Calculated properties

TiAl (P4/nmm), uniaxially strained by +3% along [110] by r2SCAN -> average volume per atom 16.4 Å^3/atom
AlBN2 (P3m1), +4.5% biaxial strain in the (0001) plane by PBE -> average volume per atom 9.0 Å^3/atom
CaMg<sub>9</sub>Co<sub>2</sub> (P6/mmm), uniaxially strained by +0.8% along [1-100] by PBEsol -> average volume per atom 22.1 Å^3/atom
In<sub>5</sub>Ga<sub>3</sub>N<sub>8</sub> (P-4) by PET-OMAD-S (machine-learned potential) -> average volume per atom 13.8 Å^3/atom
HfNbTi<sub>2</sub>Si<sub>4</sub> (Pmmm) by PET-OMat-S (machine-learned potential) -> formation energy per atom -0.46 eV per atom
InGa<sub>5</sub>N<sub>6</sub> (Cm) by PBEsol -> lattice parameter along the a axis 11.96 Å, lattice parameter b 3.233 Å, c lattice constant 7.720 Å, mass density 6.315 g/cm3, average nearest-neighbor distance ⟨d<sub>NN</sub>⟩ 1.957 Å, β (conventional cell) 105.3 °
Li<sub>8</sub>TiGeO<sub>8</sub> (Amm2) by PBE -> average volume per atom 10.0 Å^3/atom
In<sub>2</sub>GaSb<sub>2</sub>As (Cm) by PET-MAD-S 1.6 (machine-learned potential) -> elastic Debye temperature θ<sub>D</sub> 226.8 K
AlGaCO (R3m), under 5 GPa pressure by PBEsol (remark: without LO-TO splitting) -> top zone-centre optical mode 719 1/cm
Ta2Br (C2/m) by PBEsol -> DOS within ~0.2 eV of E<sub>F</sub> 0.694 states/eV per atom, Fermi velocity averaged over the Fermi surface 4.051 10⁵ m/s, polycrystalline shear modulus in the Voigt-Reuss-Hill approximation 61.17 GPa, VRH Young's modulus 157.4 GPa, Poisson's ratio (Hill) 0.287, longitudinal wave speed c<sub>L</sub> in a polycrystal 3.944 km s⁻¹
LaLuO<sub>3</sub> (P2<sub>1</sub>/m), +2.4% isotropic strain within the (100) plane by PBE -> computed band gap 3.80 eV; vs experiment: unstrained LaLuO3 (perovskite, Pnma): optical gap 5.6 eV
Pb<sub>2</sub>ZrTiO<sub>6</sub> (Pmm2), uniaxially strained by -0.75% along [100] by SevenNet-0 (machine-learned potential) -> average volume per atom 14.5 Å^3/atom
Ba<sub>2</sub>LaMn<sub>4</sub>O<sub>8</sub> (Cmmm) by r2SCAN -> maximum site-projected spin moment 4.260 μB
MgHgZn<sub>2</sub>O<sub>4</sub> (P3m1), applied [0001]–[1-100] shear of +4.5% by r²SCAN0 -> computed E<sub>g</sub> (direct) 1.911 eV
SnP (P6<sub>3</sub>/mmc), input structure: wurtzite (B4) by LDA (remark: doubtful: it includes the strain energy of another functional's geometry) -> structural energy difference relative to the I4mm form 90.56 meV/atom
Ti<sub>2</sub>NbN<sub>3</sub> (Immm), +0.75% isotropic strain within the (001) plane by r2SCAN -> DOS within ~0.2 eV of E<sub>F</sub> 0.411 states/eV per atom, E<sub>strain</sub> 1.815 meV/atom, direction-averaged in-plane stress σ<sub>ip</sub> (positive for tension) 4.189 GPa
TaNb2V3N6 (Pm), -3% uniaxial strain along [010], other dimensions held by PBEsol -> DOS within ~0.4 eV of E<sub>F</sub> 0.164 states/eV per atom, E<sub>strain</sub> 17.95 meV/atom, σ<sub>uniaxial</sub> (tensile > 0) -20.49 GPa
Zn<sub>4</sub>SiGe<sub>3</sub>N<sub>8</sub> (P1), uniaxially strained by +2.4% along [010] by PBE+D3(BJ) -> computed band gap 2.00 eV
Pt<sub>3</sub>AgCuIn (P-6m2), under 2.5 GPa pressure by WC -> DOS within ~0.2 eV of E<sub>F</sub> 0.455 states/eV per atom
GaInN<sub>2</sub> (P3m1) by LDA -> formation energy per atom -0.39 eV per atom
hcp Cd (P63/mmc) by PBEsol -> average volume per atom 20.9 Å^3/atom; vs experiment: volume 21.59 Å³/atom (diffraction)
TaNb<sub>3</sub>N<sub>4</sub> (R-3m), under 1.5 GPa pressure by r2SCAN -> computed band gap 0.00 eV
ScNbO<sub>4</sub> (Cmmm), uniaxially strained by +1.5% along [010] by LDA -> computed band gap 2.03 eV; vs experiment: unstrained ScNbO4 (monoclinic wolframite-type, P2/c): band gap 4.8 eV (powder, UV-vis diffuse reflectance)
NiWO<sub>4</sub> (P2/c), +1.5% isotropic strain within the (001) plane by PW91 -> computed band gap 0.64 eV; vs experiment: unstrained NiWO4 (monoclinic wolframite, P2/c): band gap 3.0 eV (powder, 300 K, optical absorption)